First-principles data

r2SCAN's bands fitted to HSE06's (with spin-orbit coupling) predicts that Cu2HfTe3 in C2/m (temperature: 600, bands: hse06, carriers: holes, doping: 19) has an input bandgap (HSE06+SOC) of 0.34 eV.

Boltzmann equation in PET-OMat, on a structure that the potential relaxed and DFT didn't, with Al's mass set to 96 gives AlMoO₃ in R3c, #161 (temperature: 300, grain: 20, mass of: Al, mass: 96.0) an average κL at 300 K (MLIP, BTE, one element's mass modified) of 10.74 W/(m·K), a maximum directional κ_lat at T = 300 K from the phonon BTE with an ML potential and an artificial mass for one element of 11.22 W/(m·K), a lattice thermal conductivity along the least conductive direction at 300 K (BTE, machine-learned potential, atomic mass of one element changed) of 10.49 W/(m·K), a lattice thermal conductivity anisotropy ratio κ_max/κ_min at 300 K (BTE, machine-learned potential, one element's mass changed) of 1.07, an average κL at 300 K without isotope scattering (MLIP, BTE, one element's mass altered) of 10.86 W/(m·K) and an average fractional linewidth Γ/ω at T = 300 K from the ML-potential phonon BTE with a fictitious mass for one atomic species of 1.69 %.

DFT-r2SCAN predicts that ScMgAu₂ in P4/mmm, #123 has a net spin moment of 0.00 μB/atom.

Boltzmann equation in r2SCAN+rVV10 gives AsO₂ in Pnma, #62 a proportion of κL due to wave-like phonon tunnelling at 300 K (Boltzmann equation, r2SCAN) of 10.86 %, a κL anisotropy (max/min) at 300 K from the r²SCAN phonon BTE of 2.25, a minimum over directions of the lattice thermal conductivity κl at 300 K from r2SCAN Boltzmann transport of 1.83 W/(m·K), a mean relative phonon linewidth at 300 K (BTE, r2SCAN) of 2.47 % and an average κ_lat (r2SCAN+vdW, 300 K) of 2.64 W/(m·K).

r2SCAN+rVV10 predicts that the (0001) surface of NaThS2 in R-3m has a work function of 1.49 eV.

In the lab, BNH2 (P43212) shows a volume of 10.14 Å³/atom (diffraction). r2SCAN+rVV10 predicts that BNH₂ in Pmma, #51 has an average volume per atom of 8.6 A^3/atom.

DFT-r2SCAN gives In₂Ga₃O₆N in P3m1, #156 a net spin moment of 0.00 μB/atom.

r2SCAN+U predicts that the (213) surface of CuTcO4 in I-4 has a surface formation energy of 0.20 J m-2.

DFT-r2SCAN predicts that scheelite-type HfGeO₄ has a rigidity modulus of 104 GPa and a Young's modulus of elasticity of 273 GPa.

DFT-r2SCAN gives FePdSi in P-62m a rigidity modulus of 63 GPa and a Young's modulus of elasticity of 169 GPa.

Measurements on NaSn2As2 (R-3m) find a volume of 25.55 Å³/atom (diffraction). r2SCAN+rVV10 predicts that NaSn₂As₂ in R-3m, #166 has an average volume per atom of 25.4 A^3/atom.

r2SCAN+U predicts that CdMnO₂ in R-3m, #166 has a net spin moment of 0.00 μB/atom.

DFT-HSE06 gives CsSbAs in Fmmm a calculated band gap of 1.38 eV.

DFT-HSE06 predicts that Li₃AgIn₄Se₄S₄ in R3m, #160 has a calculated band gap of 0.49 eV.

DFT-HSE06 gives rock-salt MgSe in Fm-3m, #225 an average volume per atom of 20.4 A^3/atom.

As measured, GaAs0.25Sb0.75 (alloy, F-43m) has a band gap of 0.68 eV (polycrystal, 300 K, optical). DFT-HSE06 predicts that Ga₄Sb₃As in P-43m, #215 has a calculated band gap of 0.47 eV.